## spinel tin(IV) nitride (Fd-3m, No. 227), gap: HSE06, wavelength: 193, period: 100, width: 30, height: 150
an index that was given by hand results
remark: with an index that was given by hand
wire-grid extinction ratio at 193 nm: 57.1 dB
wire-grid transmittance at 193 nm: 16 %
film's refractive index n at 193 nm: 2.88
film's extinction coefficient k at 193 nm: 1.01

## VSi2O6 (C2/c, No. 15)
r²SCAN+U results
remark: the magnetic order is undecided
magnetic moment: 0.11 μB/atom

## rhombohedral aluminium carbide
Boltzmann equation in r²SCAN results
ratio of the best direction's lattice thermal conductivity to the worst's at 300 K by the Boltzmann equation in r2SCAN: 1.01
lattice thermal conductivity in its worst direction at 300 K by the Boltzmann equation in r2SCAN: 28.22 W/(m K)
mean width of the phonons, as a share of their frequency, in r2SCAN at 300 K: 1.2 %
mean lattice thermal conductivity at 300 K by the Boltzmann equation in r2SCAN: 28.42 W/(m K)

## α-Sn2Co3
GGA-PBEsol results
formation energy: -0.06 eV/atom
observed: Sn2Co3 (NiAs type, P63/mmc): formation enthalpy = -56.4 kJ/mol (298 K)

## spinel CdLu2S4
a thermal average over PBEsol's bands (fitted to HSE06's) results
electrons' conductivity mass on HSE06's bands: 0.274 mₑ

## Al2Ni4Ti3 (P-3m1, No. 164)
r²SCAN results
density: 6.16 g/cm³
energy above competing phases: 26 meV/atom
cohesive energy: 4.98 eV/atom
states at Fermi level: 0.80 per eV per atom

## BeCdSe2 (Pna21, No. 33)
AMSET (on r²SCAN's bands) results
mobility of electrons in the photodiode: 208.0 cm²/(V s)
mobility of holes in the photodiode: 26.3 cm²/(V s)

## In5TlS6 (P21/m, No. 11)
r²SCAN results
volume: 25.7 Å³/atom

## Mg3SeS2 (Cc, No. 9)
HSE06 results
formation energy: -1.51 eV/atom

## SrSm2O4 (strontium samarium oxide) (Fd-3m, No. 227), (100) face
r²SCAN results
remark: may be polar
surface energy: 1.40 J/m2

## RuB (ruthenium monoboride) (P-6m2, No. 187)
r²SCAN results
bulk modulus: 325 GPa
observed: bulk modulus = 261 GPa (powder)

## SnTi4Sb (I4mm, No. 107)
r²SCAN results
density: 6.28 g/cm³
energy above competing phases: 21 meV/atom
cohesive energy: 4.54 eV/atom
states at Fermi level: 0.53 per eV per atom

## AlGaBaO4 (C2, No. 5)
r²SCAN results
electron effective mass: 0.44 m_e

## Ta2Te9 (P-1, No. 2)
r²SCAN+rVV10 results
volume: 32.8 Å³/atom

## Fe3Pd13 (Amm2), (001) surface
r²SCAN results
surface energy: 1.76 J/m2

## Nb3Mo3AlSn (Pmm2), (112) surface
r²SCAN+rVV10 results
surface energy: 2.74 J/m2

## Tl3Sr2Li (Cm, No. 8)
r²SCAN results
density: 7.32 g/cm³
energy above competing phases: 17 meV/atom
cohesive energy: 2.33 eV/atom
states at Fermi level: 0.54 per eV per atom

## Ti4MgO8 (F-43m, No. 216)
r²SCAN results
remark: the magnetic order is undecided
magnetic moment: 0.00 μB/atom

## Li5CuAl2 (Pbam)
r²SCAN results
density: 2.03 g/cm³
energy above competing phases: 45 meV/atom
cohesive energy: 2.48 eV/atom
states at Fermi level: 0.30 per eV per atom

## Sn3Zr5O (P63/mcm, No. 193)
r²SCAN results
bulk modulus: 130 GPa

## CuAu-I-type platinum manganese
r²SCAN results
density: 14.13 g/cm³
energy above competing phases: -172 meV/atom
cohesive energy: 5.21 eV/atom
states at Fermi level: 0.09 per eV per atom

## Cs2MgS2 (Ibam)
HSE06 results
calculated band gap: 3.72 eV

## AlVCo2 (Fm-3m, No. 225), j: 0.2, double counting: fixed, bands: r2scan, kelvin: 600
r²SCAN+DMFT at 600 K with J = 0.2 eV and a fixed double counting, paramagnetic, with an assumed rate for phonons results
remark: with mostly assumed scattering
paramagnet's resistivity at 600 K by DMFT: 87 μΩ cm
paramagnet's Seebeck coefficient at 600 K by DMFT: -27 μV/K

## Al2CS (R-3m)
r²SCAN results
shear modulus: 27 GPa
Young's modulus: 67 GPa

## BiSr4AsO (I4mm, No. 107)
r²SCAN results
formation energy: -1.79 eV/atom

## wakefieldite (yttrium vanadate)
r²SCAN results
calculated band gap: 3.34 eV
observed: optical gap = 4.0 eV (approximate absorption edge)

## Sc4NiAu3 (P4/mmm)
r²SCAN results
magnetic moment: 0.00 μB/atom

## PtZnF6 (R-3, No. 148)
r²SCAN results
density: 6.32 g/cm³
energy above competing phases: -85 meV/atom
cohesive energy: 3.51 eV/atom
observed: density = 6.31 g/cm³ (LiSbF6 type, powder)

## YSi3 (I4/mmm)
r²SCAN results
magnetic moment: 0.00 μB/atom

## AlSc2Si2 (P4/mbm, No. 127), (201) face
r²SCAN results
work function: 4.04 eV

## ZnCa3O (Pm-3m, No. 221)
r²SCAN+rVV10 results
volume: 21.9 Å³/atom

## TaCuSi (Pnma)
r²SCAN results
shear modulus: 108 GPa
Young's modulus: 276 GPa